Simulation summary

At the PBEsol level, B-type Sc2O3 (C2/m) (+0.75% uniaxial strain along [001]) shows a minimum optical phonon frequency ω_min at the Γ point (imaginary modes negative) of 113.9 cm^-1, a mean high-frequency relative permittivity of 5.067 and an orientationally averaged refractive index in the long-wavelength limit of 2.251. Experiment gives unstrained Sc2O3 (Ia-3) an electronic permittivity of 4 (from n squared) and a refractive index of 1.994 (at 589 nm). According to PBEsol, MgAu2SiSe4 (Pmn21, no. 31) has a minimum optical phonon frequency ω_min at the Γ point (imaginary modes negative) of 22.63 cm^-1. At the r2SCAN level, Ni2AuCd (P4/mmm, no. 123) (+0.5% uniaxial strain along [100]) shows a minimum optical phonon frequency ω_min at the Γ point (imaginary modes negative) of 83.95 cm^-1. At the PET-OMat-S (machine-learned potential) level, ordered ScP0.25As0.75 (Cmmm, no. 65) (+1.5% uniaxial strain along [010]) shows a minimum optical phonon frequency ω_min at the Γ point (imaginary modes negative) of 110.0 cm^-1. According to PET-OMAD-S+D3(BJ) (machine-learned potential), Bi3S3O2 (I4/mmm, no. 139) (+1.5% uniaxial strain along [100]) has a minimum optical phonon frequency ω_min at the Γ point (imaginary modes negative) of 10.30 cm^-1. According to r2SCAN, beta-cristobalite-type germanium oxide (I-42d, no. 122) (+2% biaxial strain in the (001) plane) has a minimum optical phonon frequency ω_min at the Γ point (imaginary modes negative) of 148.2 cm^-1, an average lattice thermal conductivity at 300 K of 10.91 W m⁻¹ K⁻¹, a κ_L perpendicular to c at 300 K of 12.67 W m⁻¹ K⁻¹, a lattice thermal conductivity κ_L along c at 300 K of 7.400 W m⁻¹ K⁻¹ and an isotropic average of the lattice thermal conductivity tensor at 300 K in the absence of isotopic disorder of 11.05 W m⁻¹ K⁻¹. Experiment gives GeO2 (P42/mnm) a thermal conductivity of 52.9 W/(m K) (film, 1100 nm, along c, 300 K, time-domain thermoreflectance). According to r²SCAN+D3(BJ), ZrHf2SSe5 (P3m1) (on the lattice of ZrPt2SSe5) has a minimum optical phonon frequency ω_min at the Γ point (imaginary modes negative) of 36.72 cm^-1. At the r2SCAN level, HfIrCu (Cmcm, no. 63) (+1.6% biaxial strain in the (010) plane, other dimensions held) shows a minimum optical phonon frequency ω_min at the Γ point (imaginary modes negative) of 83.98 cm^-1. According to PET-OMat-S+D3(BJ) (machine-learned potential), Cd4PbS3Se2 (Imm2) has a minimum optical phonon frequency ω_min at the Γ point (imaginary modes negative) of 24.25 cm^-1. According to B3LYP+SOC, RbAlPH (P63mc, no. 186) (-1.5% biaxial strain in the (0001) plane) has a minimum optical phonon frequency ω_min at the Γ point (imaginary modes negative) of 58.53 cm^-1. According to PBEsol, HfZrNiSi3 (Amm2, no. 38) has a minimum optical phonon frequency ω_min at the Γ point (imaginary modes negative) of 105.7 cm^-1. According to PBE0-1/3, SnB2ZrS3O3 (P1, no. 1) has a minimum optical phonon frequency ω_min at the Γ point (imaginary modes negative) of 59.96 cm^-1. According to vdW-DF2, zinc hexafluorostannate (P312, no. 149) has a minimum optical phonon frequency ω_min at the Γ point (imaginary modes negative) of 112.0 cm^-1. At the PBEsol+D3 level, ordered Ba0.5Sr0.5Te (R-3m, no. 166) (+3% uniaxial strain along [11-20], other dimensions held) shows a minimum optical phonon frequency ω_min at the Γ point (imaginary modes negative) of 78.90 cm^-1. According to LDA, Ba2ZrTiN4 (P4mm, no. 99) (+1.2% biaxial strain in the (001) plane) has a minimum optical phonon frequency ω_min at the Γ point (imaginary modes negative) of 79.12 cm^-1. At the PBEsol level, KRhS2 (R-3m, no. 166) shows a minimum optical phonon frequency ω_min at the Γ point (imaginary modes negative) of -91.04 cm^-1. According to PBEsol, KNbO3 (P4mm) has a minimum optical phonon frequency ω_min at the Γ point (imaginary modes negative) of -116.2 cm^-1, a mean high-frequency relative permittivity of 5.757, an orientationally averaged refractive index in the long-wavelength limit of 2.399 and a refractive index difference n_e − n_o of -0.226. As measured, KNbO3 (Amm2) has an electronic permittivity of 4.69 and a refractive index of 2.33 (at 633 nm). As measured, KNbO3 (orthorhombic, Amm2) has a size of the birefringence of 0.1323 (single crystal, at 1064 nm). According to r2SCAN, Be2ZnHgS4 (P-42m) (-1% biaxial strain in the (001) plane) has a minimum optical phonon frequency ω_min at the Γ point (imaginary modes negative) of 67.82 cm^-1, a mean high-frequency relative permittivity of 5.932, an orientationally averaged refractive index in the long-wavelength limit of 2.436 and a refractive index difference n_e − n_o of 0.085. At the PET-MAD-S 1.6 (machine-learned potential) level, CsH2N (Cm) (+1% biaxial strain in the (100) plane) (remark: doubtful: it relaxed to a cell whose proportions differ from the given one's by over 8%) shows a minimum optical phonon frequency ω_min at the Γ point (imaginary modes negative) of 48.48 cm^-1. At the r2SCAN level, Ag2InGaS4 (I-4, no. 82) shows a minimum optical phonon frequency ω_min at the Γ point (imaginary modes negative) of 32.31 cm^-1, an average lattice thermal conductivity at 300 K of 0.982 W m⁻¹ K⁻¹, a κ_L perpendicular to c at 300 K of 1.011 W m⁻¹ K⁻¹, a lattice thermal conductivity κ_L along c at 300 K of 0.925 W m⁻¹ K⁻¹ and an isotropic average of the lattice thermal conductivity tensor at 300 K in the absence of isotopic disorder of 0.985 W m⁻¹ K⁻¹. At the rVV10 level, Zr4S2Se5Te (P3m1, no. 156) (on the lattice of Sn4S2Se5Te) shows a minimum optical phonon frequency ω_min at the Γ point (imaginary modes negative) of 16.75 cm^-1. According to r2SCAN, AgGa3As2S2 (P-4m2) (on the lattice of AgGa3As2Se2) has a minimum optical phonon frequency ω_min at the Γ point (imaginary modes negative) of 37.94 cm^-1. According to SevenNet-0 (machine-learned potential), LaCrSi2 (Cmcm, no. 63) (remark: not the ground state) has a minimum optical phonon frequency ω_min at the Γ point (imaginary modes negative) of 71.07 cm^-1. At the PBEsol level, Y6Ge3Se2S (C2/m) (+1.5% biaxial strain in the (001) plane) shows a minimum optical phonon frequency ω_min at the Γ point (imaginary modes negative) of 97.50 cm^-1. According to HSE06+D3(BJ), In2Ga2S3Se (Cm) (+1% biaxial strain in the (100) plane) has a minimum optical phonon frequency ω_min at the Γ point (imaginary modes negative) of 54.45 cm^-1. At the r2SCAN level, KRbNaInF6 (F-43m, no. 216) shows a minimum optical phonon frequency ω_min at the Γ point (imaginary modes negative) of -52.66 cm^-1. According to PBEsol, VCu (P4/mmm, no. 123) has a minimum optical phonon frequency ω_min at the Γ point (imaginary modes negative) of 197.2 cm^-1. According to PBEsol, ZrNi4Ga (F-43m) has a minimum optical phonon frequency ω_min at the Γ point (imaginary modes negative) of -25.21 cm^-1. At the PET-OMat-S (machine-learned potential) level, K4H2ClBr (P2/m) (+3% biaxial strain in the (001) plane) shows a minimum optical phonon frequency ω_min at the Γ point (imaginary modes negative) of 49.42 cm^-1. According to r²SCAN+D3(BJ)-ATM, YSeO3F (P21/m, no. 11) has a minimum optical phonon frequency ω_min at the Γ point (imaginary modes negative) of 48.87 cm^-1, a mean high-frequency relative permittivity of 2.830 and an orientationally averaged refractive index in the long-wavelength limit of 1.682. According to WC, LuFe2Si2 (I4/mmm, no. 139) has a minimum optical phonon frequency ω_min at the Γ point (imaginary modes negative) of 119.3 cm^-1. According to PBEsol, lead metastannate (R3m, no. 160) has a minimum optical phonon frequency ω_min at the Γ point (imaginary modes negative) of 63.39 cm^-1, a mean high-frequency relative permittivity of 5.827, an orientationally averaged refractive index in the long-wavelength limit of 2.414 and a refractive index difference n_e − n_o of -0.034.